1. S3SeSn2 (P2/m, no. 10): LDA (remark: doubtful: it includes the strain energy of another functional's geometry) E − E(P21/m ordering) 1.111 meV atom⁻¹
2. Ag2KPS4 (I-42m, no. 121), under 4 GPa: PBEsol (remark: doubtful) mean electronic dielectric constant ε_∞ 6.720, isotropically averaged refractive index n(λ → ∞) 2.592
3. HfSi2C3 (P3m1): rVV10 mean density of states in a window of roughly ±0.2 eV centred on E_F 0.301 states/eV per atom
4. AgMg (Pm-3m, no. 221), cell parameters taken from MgPd: PBE average nearest-neighbor distance ⟨d_NN⟩ 2.761 angstrom, avg. NN distance at the Ag site (8 neighbors) 2.761 angstrom
5. W5Ir (Cmmm), at 7.5 GPa: PBEsol mean atomic volume 15.2 Å3/atom
6. O6PbSnTi2 (R32, no. 155): SevenNet-0 (machine-learned potential) mean atomic volume 12.4 Å3/atom
7. AlGaInSb3 (P3m1, no. 156): revTPSS mean atomic volume 31.1 Å3/atom
8. Cu3Au-type InPt3, +1.6% biaxial strain parallel to (111): revPBE (remark: doubtful: it includes the strain energy of another functional's geometry) E_strained − E_unstrained -11.37 meV atom⁻¹
9. LuOBiS2 (P4/nmm): r²SCAN+D3(BJ) bulk modulus K 74 GPa
10. C2CuN2Te2, nanosheet: AM05 (remark: doubtful) work function 4.27 eV
11. CrFeNiPt (P4mm, no. 99), cell parameters taken from MoFePtNi: PBEsol calculated band gap E_g 0.00 eV
12. O8Si3Sn (Imm2, no. 44): HSE06 (remark: doubtful: it includes the strain energy of another functional's geometry) E − E(Cmmm ordering) 4.838 meV atom⁻¹
13. InN2Sc (P4/mmm, no. 123), -0.75% uniaxial strain parallel to [001]: optB88-vdW (remark: doubtful: the gap is so narrow that the bands may be inverted) hole effective mass (harmonic mean over directions) 0.600 mₑ
14. O6PbSn2Sr (I-42m, no. 121): PBE mean atomic volume 13.9 Å3/atom
15. InNaY2Zn8 (Pmm2, no. 25), under uniaxial strain of +1.6% in the [001] direction, other dimensions fixed: PBE average nearest-neighbor distance ⟨d_NN⟩ 2.757 angstrom, distance from zinc to the closest atom in its first coordination shell 2.590 angstrom, distance from Zn to its farthest first-shell neighbor 3.279 angstrom
16. Cd3Pr (R-3m, no. 166), +2% biaxial strain parallel to (0001): LDA mean density of states in a window of roughly ±0.4 eV centred on E_F 2.339 states/eV per atom, highest spin moment of any atom 2.229 μ_B
17. germanium(IV) nitride (I-43d, no. 220): PBE E_f 0.12 eV/atom [experimental value: Ge3N4 (phase not stated): formation enthalpy = -67 kJ/mol (298 K)]
18. cubic ZrO2 (Fm-3m): r²SCAN mean atomic volume 11.0 Å3/atom [experimental value: volume = 10.99 Å³/atom (diffraction)]
19. rutile SnO2 (P42/mnm), -0.75% uniaxial strain along [100]: rigid-ion Morse (force field) wavenumber of the lowest-lying optical phonon at the Brillouin zone centre (negative if imaginary) 170.0 1/cm
20. In2GaAlSb4 (P3m1), -3.6% biaxial strain in the (11-20) plane, other dimensions held: TPSS mean density of states in a window of roughly ±0.2 eV centred on E_F 0.021 states/eV per atom
21. β-lithium aluminide (Fd-3m, no. 227), +0.75% biaxial strain parallel to (001): LDA mean density of states in a window of roughly ±0.2 eV centred on E_F 0.182 states/eV per atom, mean carrier speed at the Fermi energy 5.441 10⁵ m/s
22. HfNbO8Ti2 (Pmmm, no. 47): PBE lattice parameter a 3.075 angstrom, b-axis lattice constant 6.678 angstrom, c-axis length 6.778 angstrom, density ρ 5.906 g/cc, average nearest-neighbor distance ⟨d_NN⟩ 2.015 angstrom, distance from hafnium to the closest atom in its first coordination shell 2.052 angstrom
23. MgCd2HgS4 (Amm2): PBE mean atomic volume 25.5 Å3/atom
24. germanium difluoride (P212121, no. 19): r²SCAN (remark: doubtful: it includes the strain energy of another functional's geometry) relative total energy (Pnma phase taken as zero) -5.01 meV atom⁻¹
25. HfN6Nb2Ti2Zr (P3m1, no. 156), +1.2% biaxial strain parallel to (0001): PBEsol mean density of states in a window of roughly ±0.4 eV centred on E_F 0.398 states/eV per atom, direction-averaged in-plane stress σ_ip (positive for tension) 5.293 GPa
26. HfN2Zr (P4/mmm, no. 123): r²SCAN (remark: without LO-TO splitting) ω_max(Γ) 521 1/cm
27. AlAs3Mn2 (P-6m2, no. 187): PBEsol (remark: doubtful) spin polarisation near the Fermi level -8.87 %
28. rock-salt ScN (Fm-3m), +2% biaxial strain in the (001) plane, other dimensions held: PBEsol calculated band gap E_g 0.00 eV [experimental value: unstrained ScN (Fm-3m): band gap = 0.9 eV]
29. Cu7NaO4 (C2/m, no. 12): PBE+D4 (remark: doubtful: it includes the strain energy of another functional's geometry) E_f -0.47 eV/atom
30. stannite Cu2HgGeS4 (I-42m): SevenNet-0 (machine-learned potential) mean atomic volume 20.5 Å3/atom [experimental value: volume = 19.84 Å³/atom (diffraction)]
31. LuO8Ta2Y (P2, no. 3): MACE-MPA-0 (machine-learned potential) E_f -3.45 eV/atom
32. α-B (R-3m), +1.2% shear strain between [1-100] and [0001]: PBEsol (remark: without LO-TO splitting) ω_max(Γ) 1184 1/cm